First-principles data

Within PBEsol, ordered Y3Sc0.5In0.5N4 [P2/m] ((100)-plane biaxial strain: -1%) is found to have an atomic volume of 13.5 Å³ per atom. Ta2MoSe4Te2 [P3m1] was studied in rVV10, where its atomic volume equals 24.7 Å³ per atom. triclinic tetrathiafulvalene (C6H4S4) (under 0.5 GPa) was studied in HSE06+D3(BJ), where its atomic volume equals 13.5 Å³ per atom. Experimentally, C6H4S4 (P-1) at ambient pressure has a volume of 14.46 Å³/atom (100 K, diffraction). Within PET-OMat-S (machine-learned potential), ordered In0.5Ga0.5Sb0.5As0.5 [Pmm2] is found to have an atomic volume of 29.8 Å³ per atom. Within rev-vdW-DF2, ordered ZrPtSe2.5Te1.5 [Pm] is found to have an atomic volume of 24.6 Å³ per atom. Zr3Au2In [P4/mmm] (+2% uniaxial strain along [001]) was studied in LDA, where its atomic volume equals 19.2 Å³ per atom. Zn2PN3 [Cmc21] (+2% biaxial strain in the (001) plane) was studied in PET-OMAD-S (machine-learned potential), where its atomic volume equals 10.7 Å³ per atom. Within LDA, fcc Cu (+1.5% [001] uniaxial strain) is found to have an atomic volume of 11.0 Å³ per atom. In the lab, unstrained Cu (Fm-3m) shows a volume of 11.83 Å³/atom (diffraction). TaHfC2 [C2/m] was studied in LDA, where its atomic volume equals 11.3 Å³ per atom. Within HSE06+D3(BJ), Se [P4_2/mnm] (remark: doubtful: the k-mesh, or the interpolation on it, may be too coarse) is found to have an atomic volume of 23.3 Å³ per atom. As measured, Se (P21/c) has a volume of 30.28 Å³/atom (diffraction). Y2Ni2Ga3 [C2/m] was studied in PET-OMat-S (machine-learned potential), where its atomic volume equals 17.8 Å³ per atom. Within MACE-MPA-0+D3(BJ) (machine-learned potential), K4Li2AlGaP4 [I222] (+1.5% biaxial strain in the (001) plane) is found to have an atomic volume of 22.5 Å³ per atom.